rhombohedral KNbO3 in R3m | SevenNet-0 (machine-learned potential) | V/N: 13.7 Å^3/atom [expt.: KNbO3 (P4mm): volume = 12.98 Å³/atom (diffraction)]
AgSrCO3F in P-6m2 | SevenNet-l3i5 (machine-learned potential) | V/N: 15.7 Å^3/atom
AlAsBi₃Ga₃ in Pmm2 | PET-OMat-S (machine-learned potential) | V/N: 30.9 Å^3/atom
AgGaHf in Amm2 | HSE06 | V/N: 18.1 Å^3/atom
AgO₂Tl in C2/m | HSE06 | V/N: 16.2 Å^3/atom
Sr2FeAgO6 in R-3 | CHGNet 0.3.0 (machine-learned potential) | V/N: 12.7 Å^3/atom
Ag₂CuIn in Pmmm | LDA | V/N: 16.0 Å^3/atom
GeSY₂ in R3̄m | HSE06 | V/N: 23.5 Å^3/atom
AlAu₂ in Fm3̄m | PBEsol | V/N: 18.1 Å^3/atom
AlGa₂P₃ in P3m1 | CHGNet 0.3.0 (machine-learned potential) | V/N: 20.9 Å^3/atom
HfP₂Y in C2/m | r2SCAN | V/N: 20.0 Å^3/atom
Au2Ni2AsP in P4mm | PBEsol | V/N: 14.6 Å^3/atom